HSE06 predicts that C3O3N3Cl3 (C2) has a calculated minimum direct band gap of 4.90 eV.
HSE06 predicts that Ag₂SrSiS₄ (I-42m) has a calculated minimum direct band gap of 2.39 eV.
PBE gives Ga3O3(PO4) (R3m) a calculated minimum direct band gap of 3.13 eV.
r2SCAN+U gives SrCoReO₆ (strontium cobalt rhenium oxide) (P4/nmm) a calculated minimum direct band gap of 1.29 eV.
HSE06 predicts that LiSrF₃ (lithium strontium fluoride) (Pnma) has a calculated minimum direct band gap of 10.08 eV.
HSE06 predicts that Tl₃Ge₂F₁₁ (Immm) has a calculated minimum direct band gap of 6.26 eV.
r2SCAN+U predicts that Cs₂NaCeI₆ (cesium sodium cerium iodide) (Fm-3m) has a calculated minimum direct band gap of 2.08 eV.
HSE06 predicts that Lu₂HgF₆ (lutetium mercury fluoride) (Fm-3m) has a calculated minimum direct band gap of 5.03 eV.
HSE06 predicts that Ba2AgBS4 (Amm2) has a calculated minimum direct band gap of 2.86 eV.
r2SCANh predicts that AgCuSiS₃ (Cc) has a calculated minimum direct band gap of 2.16 eV and a decomposition energy (negative if stable) of 16 meV per atom.
r2SCAN gives Mn₄GeS₈ (F222) a calculated minimum direct band gap of 0.36 eV.
HSE06 gives TlMn₃AlO₈ (thallium manganese aluminum oxide) (R3m) a calculated minimum direct band gap of 3.22 eV.
HSEsol gives CsAuTe (cesium gold telluride) (Pmma) a calculated minimum direct band gap of 1.66 eV, a volumetric mass density of 6.45 g cm⁻³ and a decomposition energy (negative if stable) of -50 meV per atom.
r2SCAN+rVV10 predicts that CaHfO₂(OH)₂ (P2₁/c) has a calculated minimum direct band gap of 5.06 eV.
HSE06 predicts that Cs₂BeMn₂Te₄ (cesium beryllium manganese telluride) (P4₂/mcm) has a calculated minimum direct band gap of 3.01 eV.
r2SCAN gives TiNiSi (P63mc) a calculated minimum direct band gap of 0.58 eV.
PBE gives Cs₂RbLaF₆ (cesium rubidium lanthanum fluoride) (Fm-3m) a calculated minimum direct band gap of 5.73 eV.
r2SCAN gives potassium tetrafluoroargentate(II) (P2₁/c) a calculated minimum direct band gap of 1.76 eV.
PBE predicts that tungsten sulfide tetrachloride (P-1) has a calculated minimum direct band gap of 2.11 eV.
HSE06 gives NiRuF6 (R-3) a calculated minimum direct band gap of 2.46 eV.
r2SCAN predicts that CaPbF₄ (calcium lead fluoride) (P4/mmm) has a calculated minimum direct band gap of 5.13 eV.
r2SCAN+U+rVV10 gives Rb4Fe3Cl12 (R-3m) a calculated minimum direct band gap of 1.64 eV.
HSE06 predicts that Cs₂SnSb₂ (cesium tin antimonide) (Ibam) has a calculated minimum direct band gap of 1.40 eV.
HSE06 predicts that LuAlF6 (Imma) has a calculated minimum direct band gap of 9.66 eV.
r2SCAN+rVV10 gives TlRaO₂Br (Cmcm) a calculated minimum direct band gap of 1.41 eV.
r2SCAN+D4 gives NpOF₃ (R3m) a calculated minimum direct band gap of 1.76 eV.
In experiments on Tb2O3 (Ia-3), the band gap is 3.8 eV (optical edge). HSE06 gives diterbium trioxide (C2/m) (remark: 4f levels left out) a calculated minimum direct band gap of 5.74 eV.
PBE predicts that OsPS (P2₁/c) has a calculated minimum direct band gap of 1.57 eV.
HSE06 predicts that Na₃GaP₂ (sodium gallium phosphide) (Ibam) has a calculated minimum direct band gap of 1.98 eV.
HSE06 predicts that lithium bisulfate (P1) has a calculated minimum direct band gap of 8.00 eV.
In experiments on Fe2O3 (corundum, R-3c), the smallest direct gap is 2.58 eV (photoelectrochemical spectral response). r2SCAN+U gives iron sesquioxide (P3₁21) a calculated minimum direct band gap of 3.07 eV.
HSE06 predicts that WTe2 (P-3m1) has a calculated minimum direct band gap of 1.41 eV.